Calculated properties

crystal & symmetry & case & theory & remark & result & experiment \\
\hline
tetragonal Zr4CoAg & P4/mcc, tetragonal & Hf dopant on a Zr site, 1 in every 16 substituted & LDA & - & calculated energy gap between occupied and unoccupied states 0.000 eV & - \\
rhombohedral PdRhSe3(10-10) & R-3, rhombohedral & film thickness 3.7 Å & r²SCAN & - & EA 4.91 eV & - \\
rhombohedral KYIn2Br6 & R3, rhombohedral & neutral Y antisite on the In site (site 1 of 2), 30-atom cell, chemical potentials of the pure elements & GGA-PBEsol & doubtful: the run may have ended in a false, metastable or unconverged electronic or spin state & ΔEf -0.07 eV & - \\
trigonal In3AlN3As & P3m1, trigonal & neutral N-site vacancy (site 3 of 3), 32-atom cell, chemical potentials of the pure elements & r2SCAN-L & doubtful: it includes the strain energy of another functional's geometry & ΔEf 2.31 eV & - \\
orthorhombic Ba3Ag8 & Immm, orthorhombic & Li dopant on an Ag site (site 1 of 4), 1 in every 24 substituted & HSE & - & DOS within ~0.4 eV of EF 0.343 states/eV per atom & - \\
rhombohedral Ga2NAs(11-20) & R3m, rhombohedral & film thickness 3.6 Å & LDA & - & EA 3.71 eV & - \\
monoclinic InGaAlP3 & P21, monoclinic & neutral P-site vacancy (next to 1 Al, 2 Ga and 1 In), 24 atoms per supercell & r²SCAN & doubtful: the moment doesn't fit the electron count, so bands are partly filled on this k-mesh & total spin magnetic moment of the cell 0.889 Bohr magnetons; highest spin moment of any atom 0.103 Bohr magnetons & - \\
Rb2MoO2S2 & C2/c & Nb substituting for Mo, 1 in 4 & r²SCAN & - & total spin magnetic moment of the cell 1 Bohr magnetons; highest spin moment of any atom 0.347 Bohr magnetons & - \\
tetragonal Hg2SiTe4 & I-42m, tetragonal & neutral Si-site vacancy, 35 atoms per supercell & HSE & - & calculated width of the largest electronic gap close to EF 0.526 eV & - \\
tetragonal BaNiSi(100) & P4/nmm, tetragonal & film thickness 12.0 Å & optB88-vdW & - & workfunction 2.26 eV & - \\
trigonal Ir2InO6 & P-31m, trigonal & neutral O-site vacancy, 27 atoms per supercell & GGA-PBEsol & - & DOS within ~0.4 eV of EF 0.550 states/eV per atom; total spin magnetic moment of the cell 0.000 Bohr magnetons; highest spin moment of any atom 0.000 Bohr magnetons & - \\
C14 HfMn2 & P63/mmc, hexagonal & vanadium dopant on a Hf site, 1 in every 12 substituted & PBEsol+DMFT & - & maximum long-time d-shell magnetic moment in the paramagnetic phase 0.981 Bohr magnetons; maximum equal-time d-shell moment 2.285 Bohr magnetons & - \\
orthorhombic TaW3N4 & Pmm2, orthorhombic & Sb dopant on a W site (site 2 of 3), 1 in every 12 substituted & GGA-PBEsol & - & DOS within ~0.4 eV of EF 0.406 states/eV per atom & - \\
rhombohedral CaZrO3 & R-3, rhombohedral & - & r²SCAN & - & average volume per atom 13.7 Å³ per atom & CaZrO3 (Pm-3m): volume = 12.99 Å³/atom (diffraction) \\
orthorhombic WMoGeSi3(010) & Cmcm, orthorhombic & film thickness 11.9 Å & HISS & doubtful: it includes the strain energy of another functional's geometry & surface energy σ 2.59 J/m² & - \\
HfTiAu8Zn6 & Cmmm & - & MACE-MPA-0 (machine-learned potential) & - & average volume per atom 16.7 Å³ per atom & - \\
tetragonal Ag8Al & I4/mmm, tetragonal & - & LAK & - & DOS within ~0.4 eV of EF 0.259 states/eV per atom & - \\
CaMgIn & P4/nmm & (100) surface, 8.9 Å film & MACE-MPA-0 (machine-learned potential) & - & surface energy σ 0.67 J/m² & - \\
monoclinic NaMg2AlSeS3 & Cm, monoclinic & - & optB88-vdW & - & calculated bandgap 3.07 eV & - \\
tetragonal LaTiAlGe2(100) & I-4m2, tetragonal & film thickness 4.1 Å & LDA & doubtful: it includes the strain energy of another functional's geometry & surface energy σ 1.50 J/m² & - \\
cubic MgInCl3 & Pm-3m, cubic & Br dopant on a Cl site, 1 in every 24 substituted & r²SCAN & - & lattice constant a 4.988 Å & - \\
trigonal W2V2S7Se & P3m1, trigonal & neutral vanadium-site vacancy (next to 6 S), 36 atoms per supercell & r²SCAN & - & DOS within ~0.4 eV of EF 0.168 states/eV per atom; highest spin moment of any atom 0.957 Bohr magnetons & - \\
cubic TiNb3CN3 & Pm-3m, cubic & neutral N-site vacancy, 32-atom cell, chemical potentials of the pure elements & r²SCAN & - & ΔEf 1.99 eV & - \\
hexagonal SrTe(10-10) & P63/mmc, hexagonal & film thickness 8.0 Å & GW (G₀W₀@r2SCAN) & - & calculated direct band gap 4.060 eV & bulk SrTe (Fm-3m): smallest direct gap = 3.6 eV (optical spectroscopy) \\
hexagonal MgScAu2Si2 & P-6m2, hexagonal & - & GGA-PBEsol & - & enthalpy of formation -0.65 eV per atom & - \\
FrLuSe2 & - & (11-20) film, about 8 Å thick (on the ordered crystal's own axes), with Rb for the outermost Fr & GGA-PBEsol & - & IP 4.37 eV & - \\
tetragonal CaCu2GeSe4(100) & I-42m, tetragonal & film thickness 12.2 Å & r²SCAN & - & EA 3.78 eV & - \\
trigonal Y3IrAl3SnGe & P3, trigonal & neutral C interstitial defect, 27 atoms per supercell & rev-vdW-DF2 & - & DOS within ~0.4 eV of EF 0.348 states/eV per atom & - \\
BaMgS2O8 & R-3 & - & DD-PBE0 & - & calculated width of the largest electronic gap close to EF 10.30 eV; calculated energy gap between occupied and unoccupied states 10.30 eV & - \\
hexagonal Zr4GaGeC2 & P-6m2, hexagonal & neutral Zr self-interstitial, 32-atom cell, chemical potentials of the pure elements & MACE-MPA-0 (machine-learned potential) & - & ΔEf 0.64 eV & - \\
orthorhombic WMo3Se6Te2 & Imm2, orthorhombic & neutral W antisite on the Te site, 24-atom cell, chemical potentials of the pure elements & r²SCAN & doubtful: it includes the strain energy of another functional's geometry & ΔEf 4.87 eV & - \\
tetragonal Sn3Si5Ge8 & I-4, tetragonal & In dopant on a Si site (site 2 of 3), 1 in every 10 substituted & GGA-PBEsol & doubtful: it relaxed to a cell whose proportions differ from the given one's by over 8% & substitution energy 0.49 eV & - \\